## (CH3)(SiH3)NH on a Si–Ge dimer of Si(100)
PySCF (PBE0-D3) results
binding energy of the intact molecule: 1.54 eV
barrier to moving the hydrogen: 0.741 eV
binding energy of the split molecule: 2.56 eV
energy released on splitting: 1.02 eV

## BaPd in P6₃/mmc
PBE results
formation energy: -0.6 eV/atom

## Cl₂O₂Pb₂Sr in C2/m
HSE06+D3 results
volume: 23 Å³/atom

## cubic antiperovskite Ba₃OSn, (211)-oriented surface
r2SCAN+rVV10 results
surface energy: 0.7 J/m2

## CaPt₃Th in Cmmm, (100)-oriented surface
r2SCAN+rVV10 results
work function: 3.5 eV

## Mo₂O₁₁Se₂Sr in P1̄
r2SCAN+rVV10 results
volume: 14 Å³/atom
expt.: volume = 14.75 Å³/atom (200 K, diffraction)

## ClCrI in Pmmn
r2SCAN+rVV10 results
formation energy: -1.0 eV/atom

## CsPb₂Pd₂ in I4/mmm
r2SCAN results
density: 8.06 g/cm³
energy above competing phases: 70 meV/atom
cohesive energy: 3.18 eV/atom
states at Fermi level: 0.44 per eV per atom